Calculated properties

V15Fe [Cmmm, orthorhombic], pressurized to 4 GPa
functional: DFT-r2SCAN
largest V–ligand distance in the first coordination shell: 2.989 Å
volumetric strain: -1.907 %

YTiNbIr2 [I-4m2, tetragonal]
functional: HSE03
lowest zone-center optical phonon frequency (negative if imaginary): 105.4 cm⁻¹

LaZnAl [P63mc, hexagonal]
functional: DFT-PBEsol
N(E) within ~0.2 eV of EF: 0.269 states/eV per atom

C2H7N3O2 [P-1, triclinic]
functional: PET-OMat-S+D3(BJ) (machine-learned potential)
mean atomic volume: 7.9 Å³/atom
measured: volume 7.98 Å³/atom (293 K, diffraction)

PbHgSe2 [C2/m, monoclinic]
functional: DFT-r2SCAN
N(E) within ~0.2 eV of EF: 0.128 states/eV per atom

HgInSbSe [R3m, rhombohedral]
functional: DFT-r2SCAN
mean atomic volume: 32.7 Å³/atom

Li2HAsS4 [P1, triclinic], at the lattice parameters of Li2HPS4
functional: DFT (LDA)
harmonic mean of the directional hole effective masses: 1.458 m₀

NaMoIn2F6 [I4/mmm, tetragonal]
functional: DFT-HSE06
mean atomic volume: 16.4 Å³/atom

cobalt mononitride [P-6m2, hexagonal]
functional: RPA@r²SCAN
energy difference ΔE with respect to the zincblende phase: 326.9 meV atom⁻¹

silver indium selenide [P4/mmm, tetragonal]
functional: MS1
remark: doubtful: it includes the strain energy of another functional's geometry
ΔE relative to the R-3m configuration: 52.50 meV atom⁻¹

1T-platinum ditelluride, +1% (0001) biaxial strain
functional: OFR2
remark: doubtful
average electron speed at the Fermi level: 5.136 10⁵ m/s

CdGeMg2O4 [Pmm2]
functional: r²SCAN+rVV10
remark: doubtful: the gap is so narrow that the bands may be inverted
electron effective mass m*: 0.36 m₀

KBaAs [F-43m], on the lattice of KBaSb
functional: DFT-HSE06
remark: doubtful
harmonic mean of the directional hole effective masses: 1.350 m₀

LaYSn2Sb2O12 [P31m, trigonal]
functional: TM
harmonic mean of the directional hole effective masses: 3.006 m₀

CsRb2RhO4 [I-4m2, tetragonal], [001] axis strained uniaxially by -3%
functional: DFT-r2SCAN
magnetic moment per atom: 0.25 μB per atom

VNi5As [P4/mmm, tetragonal]
functional: vdW-DF2
magnetic moment per atom: 0.13 μB per atom

LaGaN2 [P3121, trigonal], [0001] axis strained uniaxially by -1.2%
functional: MACE-MPA-0 (machine-learned potential)
mean atomic volume: 15.4 Å³/atom

LaGaSn [P6/mmm, hexagonal]
functional: DFT-PBEsol
mean atomic volume: 25.9 Å³/atom

BaLaPt [P4/nmm]
functional: DFT-r2SCAN
remark: doubtful
N(E) within ~0.2 eV of EF: 1.038 states/eV per atom

Sc2VAsO8 [I-4, tetragonal], [001] axis strained uniaxially by -1%
functional: DFT-HSE06
mean atomic volume: 10.3 Å³/atom

NbIr2Co [P4/mmm]
functional: SevenNet-0 (machine-learned potential)
formation energy from the elements: -0.42 eV atom⁻¹

VZr5C6 [C2/m], on the lattice of HfZr5C6
functional: PBEsol+DMFT
maximum long-time d-shell magnetic moment in the paramagnetic phase: 0.210 Bohr magnetons
max. d-shell μ_inst: 1.752 Bohr magnetons
quasiparticle mass renormalization: 1.104

Mo3Al3Co2 [Pmm2]
functional: optPBE-vdW
magnetic moment per atom: 0.05 μB per atom

N2O [Pnma], at 6 GPa
functional: HSE06+D3
mean atomic volume: 11.6 Å³/atom

Cs2PdF3Br [Amm2, orthorhombic], -0.75% (001) biaxial strain
functional: DFT-HSE06
theoretical minimum vertical band gap: 3.441 eV
E_strained − E_unstrained: 0.421 meV atom⁻¹
direction-averaged in-plane stress σip (positive for tension): -0.260 GPa

magnesium cyanamide [R-3m, rhombohedral], -0.5% (11-20) biaxial strain
functional: DFT-HSE06
theoretical minimum vertical band gap: 5.853 eV
harmonic mean of the directional hole effective masses: 1.109 m₀
E_strained − E_unstrained: 0.505 meV atom⁻¹
direction-averaged in-plane stress σip (positive for tension): -1.492 GPa

InCuAl2O4 [P-6m2, hexagonal], -2.25% axial strain along [11-20] at fixed cross-section
functional: DFT-r2SCAN
E_strained − E_unstrained: 6.239 meV atom⁻¹
σ_uniaxial (tensile > 0): -8.081 GPa

MgPd5Cd2 [I4/mmm, tetragonal]
functional: DFT (LDA)
mean atomic volume: 15.3 Å³/atom

NiAs-type barium oxide [P63/mmc, hexagonal], pressurized to 16 GPa
functional: DFT-HSE06
lattice constant a: 3.577 Å
c-axis lattice parameter: 6.312 Å
density ρ: 7.281 g/cm^3
mean distance to the closest neighbouring atom: 2.599 Å
minimum first-shell distance around Ba: 2.599 Å
largest Ba–ligand distance in the first coordination shell: 2.599 Å
measured: BaO (rock salt, Fm-3m) at ambient pressure: density 5.992 g/cm³ (298 K, X-ray density)

Ca2ZrO4 [I4/mmm, tetragonal]
functional: vdW-DF
mean atomic volume: 15.0 Å³/atom

LuPd3Au [P1, triclinic], ordered, space group P1, 44% unlike pairs
functional: DFT-r2SCAN
formation energy from the elements: -0.69 eV atom⁻¹

sodium thiophosphate [Pmn21, orthorhombic], at the lattice parameters of Na3PSe4
functional: DFT-PBEsol
theoretical minimum vertical band gap: 2.465 eV
measured: unstrained Na3PS4 (P-421c): band gap 4.05 eV (powder, UV-vis diffuse reflectance)